We ran G0W0 from r2SCAN on Bi2SF4 (Cmcm) and found that its theoretical G₀W₀ quasiparticle band gap is 3.16 eV. When TaBiO4 (P-1) is measured, the band gap is 2.77 eV (powder, UV-visible diffuse reflectance). When orthorhombic TaBiO4 is calculated with G0W0 from r2SCAN, the theoretical G₀W₀ quasiparticle band gap is 4.62 eV. When V2Sr3O8 (R-3m) is measured, the band gap is 3.75 eV (powder, UV-vis diffuse reflectance). We ran G0W0 from r2SCAN on palmierite-type V2Sr3O8 and found that its theoretical G₀W₀ quasiparticle band gap is 6.16 eV. When Ga5InO8F2 (#12) is calculated with G0W0 from r2SCAN, the theoretical G₀W₀ quasiparticle band gap is 4.43 eV. When Na2N2H6Te (#12) is calculated with G0W0 from r2SCAN, the theoretical G₀W₀ quasiparticle band gap is 3.99 eV. When La4Nd2O9 (C2/m) is calculated with G0W0 from r2SCAN (remark: 4f levels left out), the theoretical G₀W₀ quasiparticle band gap is 5.60 eV. We ran G0W0 from r2SCAN on Sn(SeO4)2 (P-3) and found that its theoretical G₀W₀ quasiparticle band gap is 5.10 eV. We ran G0W0 from r2SCAN on AcLaN2 (#8) and found that its theoretical G₀W₀ quasiparticle band gap is 1.48 eV. We ran G0W0 from r2SCAN on trirutile-type Al2TeO6 and found that its theoretical G₀W₀ quasiparticle band gap is 5.36 eV. When Rb3HTe (#221) is calculated with G0W0 from r2SCAN, the theoretical G₀W₀ quasiparticle band gap is 4.71 eV. We ran G0W0 from r2SCAN on Ra2PO2N2H (#62) and found that its theoretical G₀W₀ quasiparticle band gap is 5.10 eV. We ran G0W0 from r2SCAN on RaZn3O4 (P2/c) and found that its theoretical G₀W₀ quasiparticle band gap is 3.55 eV. When YPr2Na3O6 (#70) (against: Si) is calculated with G0W0 from r2SCAN (remark: 4f levels left out), the theoretical G₀W₀ quasiparticle band gap is 5.89 eV. When AlV(P2O7)2 (P-1) is calculated with G0W0 from r2SCAN, the theoretical G₀W₀ quasiparticle band gap is 3.59 eV. We ran G0W0 from r2SCAN on TiGa5O9F (#12) and found that its theoretical G₀W₀ quasiparticle band gap is 4.95 eV. When PbBi5O7(NO3)4F (P1) is calculated with G0W0 from r2SCAN, the theoretical G₀W₀ quasiparticle band gap is 2.73 eV.